Crystal, Space group, System, Method, Remark, Result, experimental value
BaZnSn3, I4mm, -, MS1, doubtful: it includes the strain energy of another functional's geometry, ΔH_f -0.43 eV/atom, -
B2 VRu, Pm-3m, -, MS-PBEl, -, V/N 13.4 Å³ per atom, volume 13.50 Å³/atom (diffraction)
In3Te4, "R-3m, No. 166", -1.6% uniaxial strain along [1-100], rVV10, -, V/N 32.3 Å³ per atom, -
Nb3SnS5Se3, "P3m1, No. 156", at 2 GPa, HSE06, -, theoretical band gap 0.00 eV, -
AsCl3, "P21/c, No. 14", at 8 GPa, LDA, -, theoretical smallest direct gap 2.589 eV, -
Sc5Ag4Al, "P4/mmm, No. 123", -, PBEsol, -, "single-crystal elastic constant C44 55.87 GPa; Poisson's ratio ν_H in the Hill approximation 0.319; speed of sound (longitudinal, polycrystalline) 4.862 km/s; S-wave velocity of the polycrystalline material 2.508 km/s; Debye characteristic temperature from elastic data 311.7 K", -
CoNiCu3, "Fmm2, No. 42", Fmm2 order, EAM (force field), -, "shear modulus (VRH average) 59.83 GPa; E_VRH 156.6 GPa; highest Gamma-point phonon wavenumber of the calculated cell 289.0 cm^-1; energy difference ΔE with respect to the I4mm ordered configuration 0.023 meV/atom; Poisson's ratio ν_H in the Hill approximation 0.308; speed of sound (longitudinal, polycrystalline) 4.930 km/s", -
TlBiF6, "R-3, No. 148", -, PBEsol, -, theoretical band gap 1.88 eV, -